We ran HSE06@PBE on Cd2ZnMg3S3Se3 (Cm) (uniaxially strained by -1.5% along [010]) and found that its computed band gap is 2.62 eV.
We ran DFT (LDA) on a free-standing 2D crystal of Ti2S3Se (uniaxial strain ε_xx = -2%, x ∥ shortest lattice vector) and found that its transverse strain in the plane is 0.685 %.
When tetragonal SrSnO3 (I4/mcm) is calculated with DFT-PBEsol, the mean electron mass is 0.29 electron masses.
Experimentally, GaP0.2As0.8 (alloy, F-43m) has a band gap of 1.65 eV (300 K, direct, electroreflectance). We ran PBE0 on Ga5PAs4 (R3m) and found that its computed band gap is 2.30 eV.
When RuFe (Pm-3m) is calculated with MS2, the density of states within about 0.2 eV of the Fermi level is 0.983 states/eV per atom, the mean Fermi velocity is 4.892 10⁵ m/s, the spin polarisation near the Fermi level is -19.01 % and the largest spin moment on one atom is 2.259 μB.
We ran PET-OMAD-S+D3(BJ) (machine-learned potential) on In2AsSb (P-4m2) and found that its shear modulus (Hill average) is 22.26 GPa, its Young's modulus (Hill average) is 58.51 GPa, its elastic constant C11 is 88.42 GPa, its elastic constant C12 is 27.17 GPa, its elastic constant C13 is 42.57 GPa and its elastic constant C33 is 70.34 GPa.
When ZrMoO5 (I4mm) is calculated with DFT-PBEsol, the lattice constant a is 5.261 Å, the lattice constant c is 9.681 Å, the density is 3.311 g/cm³, the mean distance to the nearest neighbour is 1.853 Å, the shortest distance from O to its first shell of neighbours is 1.794 Å and the longest distance from O to its first shell of neighbours is 2.018 Å.
When Pb4SSe3 (P4/mmm) (uniaxially strained by -4.5% along [001]) is calculated with DFT-r2SCAN, the uniaxial stress, positive in tension is -7.797 GPa.
When NbTaK2O6 (P4/mmm) (-0.5% isotropic strain within the (110) plane) is calculated with DFT-PBEsol, the lattice constant a is 3.985 Å, the lattice constant c is 7.937 Å, the density is 5.904 g/cm³, the mean distance to the nearest neighbour is 2.151 Å, the shortest distance from K to its first shell of neighbours is 2.805 Å and the longest distance from K to its first shell of neighbours is 2.830 Å.
When demicheleite-(I) (bismuth sulfide iodide) is calculated with r²SCAN+D3(BJ), the hole mass (harmonic mean over directions) is 1.008 m_e.
Experiment gives unstrained Cu3Ba2LuO6 (P4/mmm) a = 3.84, c = 11.841 Å (diffraction). We ran DFT-r2SCAN on Cu3Ba2LuO6 (P4/mmm) (uniaxially strained by +2.4% along [001]) and found that its lattice constant a is 3.819 Å, its lattice constant c is 12.20 Å, its density is 6.869 g/cm³, its mean distance to the nearest neighbour is 2.070 Å, its shortest distance from Cu to its first shell of neighbours is 1.812 Å and its longest distance from Cu to its first shell of neighbours is 1.916 Å.
We ran PBE+D3(BJ) on PtSnS4 (P2/m) (-1% isotropic strain within the (100) plane) and found that its computed smallest direct gap is 1.252 eV.
We ran WC on GaCuOSe (R3m) (remark: without LO-TO splitting) and found that its top optical phonon is 367 cm⁻¹.
When Al5P4As (Imm2) is calculated with optB88-vdW (remark: doubtful), the mean electron mass is 0.34 electron masses.
When PdMnF4 (Cmmm) (AFM, alternating (110) planes) is calculated with DFT-PBEsol, the volume is 13.2 Å³ per atom.
When HfV4CN4 (R3m) is calculated with DFT-PBEsol, the density of states within about 0.2 eV of the Fermi level is 0.665 states/eV per atom.
When potassium hexafluorobismuthate (P4_2/mcm) (under an applied pressure of 4 GPa) is calculated with DFT-PBEsol, the change in volume is -12.85 %.
When Sr2HfSnO6 (I4/m) is calculated with DFT-PBEsol, the volume is 13.3 Å³ per atom.
We ran MS2 on Ta3SiC4 (P-43m) and found that its density of states within about 0.2 eV of the Fermi level is 0.516 states/eV per atom.
When Ti3VO6 (R3) (+1.5% uniaxial strain along [11-20]) is calculated with DFT-PBEsol, the net moment is 0.10 μB per atom.
When In4P2AsBi (R3m) is calculated with DFT-PBE, the energy of formation is -0.12 eV per atom.
When Sn2CaSrO6 (Fm-3m) (under an applied pressure of 2.5 GPa) is calculated with DFT-HSE06, the computed smallest direct gap is 3.610 eV.
When GeSc2SeTe3 (Imm2) (-1.2% isotropic strain within the (001) plane) is calculated with SevenNet-l3i5 (machine-learned potential), the volume is 27.3 Å³ per atom.
When CdZnS2 (P3m1) (P3m1 order with 38% unlike pairs) is calculated with Stillinger-Weber (force field), the energy relative to the P3m1 order with 25% unlike pairs is 0.184 meV/atom.
When InSc4N5 (C2/m) (uniaxially strained by -0.8% along [001]) is calculated with DFT-PBEsol, the energy relative to the unstrained cell is 0.902 meV/atom and the uniaxial stress, positive in tension is -2.935 GPa.
When Ru2B3 (P6_3/mmc) (+2% isotropic strain within the (10-10) plane) is calculated with TPSS, the density of states within about 0.2 eV of the Fermi level is 0.226 states/eV per atom.
We ran MACE-MPA-0 (machine-learned potential) on Mg14GaSb (P-6m2) and found that its energy of formation is -0.05 eV per atom.
When NbTaAs2 (Imm2) is calculated with optB88-vdW, the shear modulus (Hill average) is 88.46 GPa, the Young's modulus (Hill average) is 225.6 GPa, the Poisson's ratio (Hill average) is 0.275, the longitudinal speed of sound in a polycrystal is 5.397 km/s, the transverse speed of sound in a polycrystal is 3.005 km/s and the elastic Debye temperature is 380.4 K.
When TaSiAs (P4/nmm) (-0.5% biaxial strain in the (001) plane) is calculated with DFT-r2SCAN, the density of states within about 0.2 eV of the Fermi level is 0.228 states/eV per atom, the energy relative to the unstrained cell is 0.932 meV/atom and the mean in-plane stress, positive in tension is -1.838 GPa.
We ran DFT (LDA) on Fe2CO (R-3m) (no spin) (remark: doubtful) and found that its energy relative to the ferromagnetic start is 164.2 meV per Fe atom.
When MgCd5S5Se (P31m) is calculated with DFT-PBEsol, the elastic constant C13 is 43.17 GPa, the elastic constant C33 is 90.78 GPa, the elastic constant C44 is 14.76 GPa, the Poisson's ratio (Hill average) is 0.369, the longitudinal speed of sound in a polycrystal is 4.200 km/s and the transverse speed of sound in a polycrystal is 1.914 km/s.
When R8 germanium (R-3) is calculated with DFT-r2SCAN (remark: doubtful: it includes the strain energy of another functional's geometry), the energy relative to the P63/mmc structure is 170.0 meV/atom.